Experimentally, BP (F-43m) has a smallest direct gap of 4.25 eV (film, photo- and electroreflectance).
Task: estimate the r2SCAN0 result for wurtzite BP (P63mc) (+1.5% biaxial strain in the (10-10) plane).
Answer: calculated smallest direct gap 4.324 eV, energy relative to the unstrained cell 7.354 meV/atom and mean in-plane stress, positive in tension 6.957 GPa

Task: estimate the AM05 result for CuKO (Cmcm).
Answer: calculated smallest direct gap 1.271 eV

Q: What does HSE06+D3 give for Bi2STeCl2 (P3m1)?
A: The calculated smallest direct gap is 1.703 eV.

Task: estimate the HSE06 result for LiBSe2 (I-42d) (at 3 GPa).
Answer: calculated smallest direct gap 2.613 eV

Task: estimate the MS2 result for Mg2CdO3 (Immm).
Answer: calculated smallest direct gap 2.859 eV

Q: What does HISS give for Be2PN3 (Cmc21) (at 2.5 GPa)?
A: The calculated smallest direct gap is 7.224 eV.

Task: estimate the mTASK result for SnCd2Rb2Te4 (C2/m) (on the lattice of Cs2Cd2SnTe4).
Answer: calculated smallest direct gap 1.958 eV

Q: What does GW (G0W0 from r2SCAN) give for AgCdCl3 (P-31m)?
A: The calculated smallest direct gap is 4.249 eV.

Task: estimate the HISS+SOC result for RbCsCaH4 (I4mm).
Answer: calculated smallest direct gap 4.664 eV

Task: estimate the HSE06 result for MgLi2I4 (Cmmm).
Answer: calculated smallest direct gap 4.536 eV

Task: estimate the HSE06 result for SnMgPbS3 (P3m1) (on the lattice of PbCdSnS3).
Answer: calculated smallest direct gap 0.872 eV

Q: What does DD-r2SCANH give for ZnSiN2 (R-3m) (+1.5% uniaxial strain along [0001], other dimensions held)?
A: The calculated smallest direct gap is 4.535 eV.

Task: estimate the HSE06 result for Pb2SnS2Te (P-3m1) (+2.4% uniaxial strain along [0001]).
Answer: calculated smallest direct gap 0.593 eV, energy relative to the unstrained cell 2.030 meV/atom and uniaxial stress, positive in tension 1.246 GPa

Q: What does HSE06 give for CdB2ZrS3O3 (P1)?
A: The calculated smallest direct gap is 3.622 eV, the hole mass (harmonic mean over directions) is 1.731 m_e, the shear modulus (Hill average) is 20.80 GPa, the Young's modulus (Hill average) is 52.14 GPa, the Poisson's ratio (Hill average) is 0.253 and the longitudinal speed of sound in a polycrystal is 4.258 km/s.

Q: What does revTPSS give for CdRb2O2 (I4/mmm)?
A: The calculated smallest direct gap is 1.859 eV.

Q: What does HSE06 give for β-AlAgO2 (+4.5% uniaxial strain along [001], other dimensions held)?
A: The calculated smallest direct gap is 2.547 eV.

Task: estimate the HISS result for HgCu2GeS2Te2 (C2) (+2% biaxial strain in the (010) plane, other dimensions held).
Answer: calculated smallest direct gap 1.109 eV, energy relative to the unstrained cell 7.594 meV/atom and mean in-plane stress, positive in tension 2.429 GPa

As measured, CdSe (P63mc) has a band gap of 1.74 eV (300 K).
Q: What does evGW@r2SCAN give for wurtzite CdSe?
A: The calculated smallest direct gap is 1.661 eV.

Task: estimate the HSE06 result for tetragonal TiPbO3 (P4mm) (+1.5% uniaxial strain along [110], other dimensions held).
Answer: calculated smallest direct gap 3.837 eV

Task: estimate the PBEsol0 result for ScBi3S3Te3 (Pm).
Answer: calculated smallest direct gap 2.148 eV

Task: estimate the HSE12s result for ZnPtTaLi (F-43m).
Answer: calculated smallest direct gap 1.757 eV

Q: What does MVS give for BiLaO4 (C2/c)?
A: The calculated smallest direct gap is 2.179 eV.

Task: estimate the rVV10 result for Te2As2S (R-3m).
Answer: calculated smallest direct gap 0.418 eV

Task: estimate the QSGW result for LaAuO2 (R-3m).
Answer: calculated smallest direct gap 4.886 eV

Q: What does LDA (VWN)+SOC give for ZrPtGe (F-43m) (at 1.5 GPa)?
A: The calculated smallest direct gap is 1.625 eV.

Task: estimate the HSE06 result for anticotunnite Li2S.
Answer: calculated smallest direct gap 5.177 eV

Q: What does PBEsol give for InScB2As4 (I-42m) (remark: doubtful: the gap is so narrow that the bands may be crossed or inverted)?
A: The calculated smallest direct gap is 0.125 eV.

Task: estimate the DSH result for BiAuS2 (R-3m) (-0.75% biaxial strain in the (0001) plane).
Answer: calculated smallest direct gap 2.681 eV

Task: estimate the WC result for CdPbCaO2Cl2 (Cm).
Answer: calculated smallest direct gap 2.946 eV

Task: estimate the evGW0@r2SCAN result for AlCl2I (C2/m).
Answer: calculated smallest direct gap 6.973 eV

Task: estimate the GLLB-SC result for Ga2SiTe (I-42d) (-1% uniaxial strain along [001]).
Answer: calculated smallest direct gap 1.549 eV

Task: estimate the HSE12s result for CdMgGe2P4 (I-4).
Answer: calculated smallest direct gap 2.134 eV